{"formula": "TiRu2Ni3Al4", "sg": "P4mm", "xc": "SevenNet-l3i5 (machine-learned potential)", "isotropic shear modulus μ (Hill approximation) [GPa]": 61.46, "Young's modulus E in the Hill approximation [GPa]": 167.1, "elastic stiffness constant C11 [GPa]": 257.5, "elastic stiffness constant C12 [GPa]": 180.1, "elastic stiffness constant C13 [GPa]": 154.9, "elastic stiffness constant C33 [GPa]": 285.6}
{"formula": "Pd3Se", "sg": "Cmcm", "xc": "PET-OMat-S (machine-learned potential)", "isotropic shear modulus μ (Hill approximation) [GPa]": 28.50, "Young's modulus E in the Hill approximation [GPa]": 78.57, "ν (Hill average)": 0.378, "polycrystalline longitudinal sound velocity [km s⁻¹]": 3.873, "polycrystalline transverse sound velocity [km s⁻¹]": 1.714, "Debye temperature from elastic wave velocities [K]": 223.8}
{"formula": "Ta4CoSi", "sg": "P4/mcc", "xc": "SevenNet-l3i5 (machine-learned potential)", "isotropic shear modulus μ (Hill approximation) [GPa]": 44.15, "Young's modulus E in the Hill approximation [GPa]": 123.0, "elastic stiffness constant C11 [GPa]": 248.3, "elastic stiffness constant C12 [GPa]": 172.3, "elastic stiffness constant C13 [GPa]": 157.3, "elastic stiffness constant C33 [GPa]": 256.2}
{"formula": "Ta3GeSi5", "sg": "C2", "xc": "SevenNet-l3i5 (machine-learned potential)", "isotropic shear modulus μ (Hill approximation) [GPa]": 81.49, "Young's modulus E in the Hill approximation [GPa]": 209.2, "ν (Hill average)": 0.283, "polycrystalline longitudinal sound velocity [km s⁻¹]": 5.379, "polycrystalline transverse sound velocity [km s⁻¹]": 2.958, "Debye temperature from elastic wave velocities [K]": 398.3}
{"formula": "MgSc5Ni4", "sg": "P4/mmm", "xc": "MACE-MPA-0 (machine-learned potential)", "isotropic shear modulus μ (Hill approximation) [GPa]": 37.96, "Young's modulus E in the Hill approximation [GPa]": 98.27, "elastic stiffness constant C11 [GPa]": 150.2, "elastic stiffness constant C12 [GPa]": 53.28, "elastic stiffness constant C13 [GPa]": 54.73, "elastic stiffness constant C33 [GPa]": 102.7}
{"formula": "TiMo3N4", "sg": "P63/mmc", "xc": "SevenNet-l3i5 (machine-learned potential)", "isotropic shear modulus μ (Hill approximation) [GPa]": 117.4, "Young's modulus E in the Hill approximation [GPa]": 313.8, "elastic stiffness constant C11 [GPa]": 437.7, "elastic stiffness constant C12 [GPa]": 254.5, "elastic stiffness constant C13 [GPa]": 215.0, "elastic stiffness constant C33 [GPa]": 654.3}
{"formula": "Ta3Pd2", "sg": "I4/mmm", "xc": "EAM (force field)", "isotropic shear modulus μ (Hill approximation) [GPa]": 50.52, "Young's modulus E in the Hill approximation [GPa]": 138.0, "elastic stiffness constant C11 [GPa]": 206.7, "elastic stiffness constant C12 [GPa]": 156.0, "elastic stiffness constant C13 [GPa]": 155.5, "elastic stiffness constant C33 [GPa]": 196.6}
{"formula": "CsK2OCl", "sg": "P4/mbm", "xc": "MACE-MPA-0+D3(BJ) (machine-learned potential)", "isotropic shear modulus μ (Hill approximation) [GPa]": 11.98, "Young's modulus E in the Hill approximation [GPa]": 30.89, "elastic stiffness constant C11 [GPa]": 44.50, "elastic stiffness constant C12 [GPa]": 16.08, "elastic stiffness constant C13 [GPa]": 12.13, "elastic stiffness constant C33 [GPa]": 50.27}
{"formula": "ZnCd3Hg2S4Se2", "sg": "P1", "xc": "PET-OMat-S (machine-learned potential)", "isotropic shear modulus μ (Hill approximation) [GPa]": 17.95, "Young's modulus E in the Hill approximation [GPa]": 48.12, "maximum phonon frequency at Γ (simulation cell) [1/cm]": 276.1, "energy relative to the composition-weighted average of Cd3Hg3S4Se2 and Zn3Cd3S4Se2 in their P1 forms [meV/atom]": -4.677, "ν (Hill average)": 0.341, "polycrystalline longitudinal sound velocity [km s⁻¹]": 3.610}
{"formula": "YAuGe", "sg": "Cmc21", "xc": "r2SCAN", "isotropic shear modulus μ (Hill approximation) [GPa]": 49.15, "Young's modulus E in the Hill approximation [GPa]": 126.8, "ν (Hill average)": 0.289, "polycrystalline longitudinal sound velocity [km s⁻¹]": 4.182, "polycrystalline transverse sound velocity [km s⁻¹]": 2.277, "Debye temperature from elastic wave velocities [K]": 274.4, "expt.": "YAuGe (P63mc): Debye temperature 289 K (calorimetric, T^3 term of the low-temperature specific heat)"}
{"formula": "RbScHgF6", "sg": "P312", "xc": "SOGGA", "isotropic shear modulus μ (Hill approximation) [GPa]": 9.37, "Young's modulus E in the Hill approximation [GPa]": 25.22, "elastic stiffness constant C11 [GPa]": 57.17, "elastic stiffness constant C12 [GPa]": 39.29}
{"formula": "Mg4La4N4S3O", "sg": "Cm", "xc": "MACE-MPA-0 (machine-learned potential)", "isotropic shear modulus μ (Hill approximation) [GPa]": 16.96, "Young's modulus E in the Hill approximation [GPa]": 45.20, "maximum phonon frequency at Γ (simulation cell) [1/cm]": 499.8, "ν (Hill average)": 0.333, "polycrystalline longitudinal sound velocity [km s⁻¹]": 3.933, "polycrystalline transverse sound velocity [km s⁻¹]": 1.970}